Simulation summary

fluorite-type magnesium fluoride / DFT (r2SCAN) / average volume per atom 9.9 Å³ per atom [measured: MgF2 (P42/mnm): volume 10.73 Å³/atom (diffraction)]